Simulation summary

1. Li5PSe [P4/mmm]: HSE06 calculated Eg (direct) 2.808 eV
2. Cu2O2Sr [No. 141], (001) biaxial strain, ε = +0.5%: OFR2 calculated Eg (direct) 1.922 eV; vs expt.: Cu2O2Sr (I41/amd): optical gap = 3.34 eV (at an unstated temperature, by spectroscopic ellipsometry, on a polycrystal)
3. YSi2TaSe8 [I-4m2]: LDA (remark: doubtful: the gap is so narrow that the bands may be crossed or inverted) calculated Eg (direct) 0.352 eV
4. BMg3N3 [No. 123], (001) biaxial strain, ε = -1.6%: PBEsol calculated Eg (direct) 0.546 eV